First-principles data

Fe2OCl4 (P-1, triclinic) / r2SCAN+U / V/N: 26.3 Å^3/atom
Sm3BiN (Pm-3m) / the Hubbard-I limit (on PBEsol, with multiplets scaled to measurement) / valency of the f-element ion within the Hubbard-I approximation: 3 / Hubbard-I charge-transfer energy Δ_CT (filled bands → f shell): 0.6 eV
HgI2 (Cmce) / r2SCAN+D4 / V/N: 42.4 Å^3/atom [lab value: HgI2 (P42/nmc): volume = 39.67 Å³/atom (200 K, diffraction)]
NiMnN (P4/mmm) / r2SCAN+rVV10 / formation enthalpy: -0.19 eV atom⁻¹
Rh6TaB3 (P6_3mc, hexagonal) / r²SCAN / V/N: 12.0 Å^3/atom
LiCuMn3Se4 (Pccm) / r²SCAN / V/N: 22.7 Å^3/atom
AgClF (Cmmm, orthorhombic) / r2SCANh / computed VBM–CBM gap: 0.19 eV
cadmium selenite (Pnma, orthorhombic) / r2SCANh / computed minimum direct energy gap: 4.73 eV / density: 5.88 g/cm^3 / formation energy ΔE_cp relative to the most competing phases: -50 meV per atom
EuO2H2 (P-3m1, trigonal) / r²SCAN / V/N: 12.6 Å^3/atom
CsFeMo2O8 (P-3) / r2SCAN+U / formation enthalpy: -2.00 eV atom⁻¹
SnAg2Se3 (Cc, monoclinic) / HSE / computed VBM–CBM gap: 1.22 eV [lab value: SnAg2Se3 (phase not stated): band gap = 0.81 eV (293 K, photoelectric measurements)]
AlNiLiO3 (P3_112, trigonal) / r2SCAN+U / formation enthalpy: -2.39 eV atom⁻¹
copper magnesium tin sulfide (Pm, monoclinic), nonmagnetic calculation / r²SCAN / shear modulus μ: 28 GPa / modulus of elasticity in tension: 75 GPa
IrKCl4F2 (C2/c, monoclinic) / r²SCAN / V/N: 25.7 Å^3/atom
NiCs2GeBr6 (P-6m2, hexagonal) / r²SCAN / magnetic moment: 0.00 μB per atom
lithium metagermanate (P-1, triclinic) / r²SCAN / magnetic moment: 0.00 μB per atom
BeGaReO6 (P21) / r2SCAN+rVV10 / bulk modulus: 32 GPa
RhAgO3 (Im-3, cubic) / GGA-PBE / formation enthalpy: -0.40 eV atom⁻¹
NaBaBi (F-43m) / r²SCAN / density: 4.72 g/cm^3 / formation energy ΔE_cp relative to the most competing phases: 80 meV per atom / cohesive energy E_c: 2.69 eV atom⁻¹
ScCuTe2 (P3m1, trigonal) / r2SCAN+rVV10 / magnetic moment: 0.00 μB per atom
NbLi2H7 (P2_1/m, monoclinic) / r²SCAN / formation enthalpy: -0.27 eV atom⁻¹
LaScB2O6 (R-3c, rhombohedral) / r²SCAN / formation energy ΔE_cp relative to the most competing phases: 13 meV per atom
Rb3Na2Ni2F12 (Cm) / r2SCAN+U (remark: the magnetic order is undecided) / magnetic moment: 0.05 μB per atom
KBaLaI6 (P-31c) / HSE / computed minimum direct energy gap: 4.48 eV
quadruple perovskite CaCu3Mn4O12 (Im-3) / r2SCAN+U / bulk modulus: 220 GPa
Be3MgBa2P4 (C222, orthorhombic) / r2SCAN+rVV10 / formation enthalpy: -0.89 eV atom⁻¹
Cu2RbH3 (Cmcm, orthorhombic) / r²SCAN / computed minimum direct energy gap: 2.03 eV
Co3Mn5As4 (Pm, monoclinic) / r²SCAN / maximum local magnetic moment: 3.84 Bohr magnetons / magnetization: 0.70 T / absolute spin polarisation at the Fermi level: 74 % / E(lowest non-FM order) − E(FM): -49 meV per magnetic atom
TaBi3O7 (P-1, triclinic) / r²SCAN / formation enthalpy: -1.92 eV atom⁻¹
CrFe2NaS4 (P3m1, trigonal) / r²SCAN / maximum local magnetic moment: 3.10 Bohr magnetons / magnetization: 0.00 T
ThFeI4Cl2 (C2/c, monoclinic) / r2SCAN+U / V/N: 41.2 Å^3/atom
cubic double perovskite TaScBa2O6 / r²SCAN / formation enthalpy: -3.50 eV atom⁻¹